DFT results

- Li$_2$RuSi (#129): r2SCAN meta-GGA V/N 13.1 A^3/atom
- rhombohedral CaSnN2 (R-3m): DD-RSH-CAM with spin-orbit coupling calculated bandgap energy 2.96 eV [experimental value: band gap = 2.3 eV (UV-vis diffuse reflectance)]